| Formula | Space group | System | Theory | Remark | Result | experimental value |
|---|---|---|---|---|---|---|
| CrTa$_{5}$C$_{6}$ | Cmmm, No. 65 | - | RPBE | - | density of states N(E) averaged over approximately E$_{F}$ ± 0.4 eV 0.317 states/eV per atom; spin polarization ratio near the Fermi energy 0.35 %; maximum spin magnetic moment on a single atom 2.040 Bohr magnetons | - |
| Li2IrReO6 | R3 | -1% biaxial strain in the (0001) plane | DFT (PBEsol) | - | cell parameter a 5.012 Å; lattice constant c 13.47 Å; calculated density 8.304 g/cm3; ⟨d$_{NN}$⟩ 1.916 Å; distance from lithium to the closest atom in its first coordination shell 1.923 Å; longest Li bond length in the first coordination shell 1.931 Å | - |
| ordered AlP$_{0.5}$As$_{0.5}$ | P3m1, No. 156 | [0001], [1$\bar{1}$00] shear strain component = +1.2% | PET-OMat-S+D3(BJ) (machine-learned potential) | - | E(ε) − E(0) 0.336 meV per atom; shear stress 0.422 GPa | - |
| ordered Ga$_{0.6}$Al$_{0.4}$P | R3m, No. 160 | - | GFN1-xTB (tight binding) | - | volume per atom 22.0 A^3/atom | - |
| ordered Ge$_{0.75}$Si$_{0.25}$ | C2/m, No. 12 | +1.6% (100) biaxial strain | r2SCAN meta-GGA | - | E(ε) − E(0) 6.798 meV per atom; mean in-plane stress (negative in compression) 2.881 GPa | - |
| WC-type niobium(III) nitride | - | -4.5% (0001) biaxial strain | DFT (PBE) | - | volume per atom 10.1 A^3/atom | unstrained NbN (P-6m2): volume = 10.44 Å³/atom (diffraction) |
| C14 Mg$_{2}$Y | - | - | r2SCAN meta-GGA | - | calculated density 2.930 g/cm3; ⟨d$_{NN}$⟩ 3.158 Å; cell parameter a 6.044 Å; lattice constant c 9.854 Å; average nearest-neighbor distance at the 6-coordinate Mg site 3.033 Å | a = 6.037, c = 9.752 Å (diffraction) |
| AlLu$_{2}$YN$_{4}$ | R3m, No. 160 | - | DFT (PBE) | - | ΔH$_{f}$ -1.46 eV/atom | - |
| rutile hafnium(IV) oxide | P4$_{2}$/mnm, No. 136 | +1.2% (001) biaxial strain | MACE-MPA-0 (machine-learned potential) | - | E(ε) − E(0) 3.887 meV per atom; mean in-plane stress (negative in compression) 4.016 GPa | - |
| C$_{3}$Si | R3m, No. 160 | - | DFT (PBE) | - | volume per atom 8.2 A^3/atom | - |
| half-Heusler PdScSb | F$\bar{4}$3m, No. 216 | - | DFT-LDA | - | B$_{0}$ 120 GPa | - |
| NiAs-type PtSb | - | - | DFT (PBE) | - | B$_{0}$ 124 GPa | - |
| titanium(IV) oxide | P3$_{2}$21, No. 154 | - | DFT (PBEsol) | - | conduction-band effective mass 1.15 m_0 | TiO2 (anatase, I41/amd): electron mass = 1 m_e (single crystal) |
| RuHfPb$_{2}$O$_{6}$ | I4/m, No. 87 | +1.2% (110) biaxial strain | DFT (PBEsol) | - | computed electronic band gap 0.00 eV | - |
| ordered Si$_{0.75}$Sn$_{0.25}$ | P$\bar{4}$m2, No. 115 | - | MACE-MPA-0 (machine-learned potential) | - | lowest q = 0 optical phonon frequency ν$_{opt}$ (minus sign if imaginary) 109.8 cm-1 | - |
| ordered Zr$_{0.125}$Ti$_{0.875}$N | P2/m, No. 10 | - | MACE-MPA-0 (machine-learned potential) | - | volume per atom 9.9 A^3/atom | - |
| VInO$_{3}$ | R3c, No. 161 | uniaxially strained by -1.2% along [0001] | DFT (PBEsol) | - | magnetization M 0.39 μB/atom | - |
| In$_{8}$Te$_{2}$Se$_{3}$S$_{3}$ | P3m1, No. 156 | uniaxially strained by +0.8% along [1$\bar{1}$00] | PBE+D3(BJ) | - | volume per atom 29.8 A^3/atom | - |
| SnZrBa$_{2}$O$_{6}$ | Fm$\bar{3}$m, No. 225 | [001], [110] shear strain component = +3.6% | rev-vdW-DF2 | - | computed lowest direct band-gap energy E$_{dir}$ 4.146 eV | unstrained BaZr0.5Sn0.5O3 (alloy, Pm-3m): band gap = 4.2 eV (UV-vis diffuse reflectance at room temperature) |
| HfPbSr$_{2}$O$_{6}$ | Fm$\bar{3}$m, No. 225 | - | MS2 | doubtful | hole effective mass (harmonic mean over directions) 1.273 m_0 | - |
| ScB$_{2}$N$_{3}$ | C2/m, No. 12 | - | HSE06 hybrid DFT | doubtful: the cells may differ in a second way, such as a distortion that only some of them made, so their differences needn't come from the stated change | computed electronic band gap 2.75 eV | - |
| Sn4C3Ge | P3m1 | -1.5% biaxial strain in the (11-20) plane | PW91 | - | volume per atom 19.1 A^3/atom | - |
| rock-salt lanthanum monoarsenide | - | -3% (001) biaxial strain | r2SCAN meta-GGA | doubtful | density of states N(E) averaged over approximately E$_{F}$ ± 0.2 eV 0.053 states/eV per atom | - |
| La2IrAuSi2 | Imm2 | +3% uniaxial strain along [100] | optB88-vdW | - | density of states N(E) averaged over approximately E$_{F}$ ± 0.2 eV 0.664 states/eV per atom | - |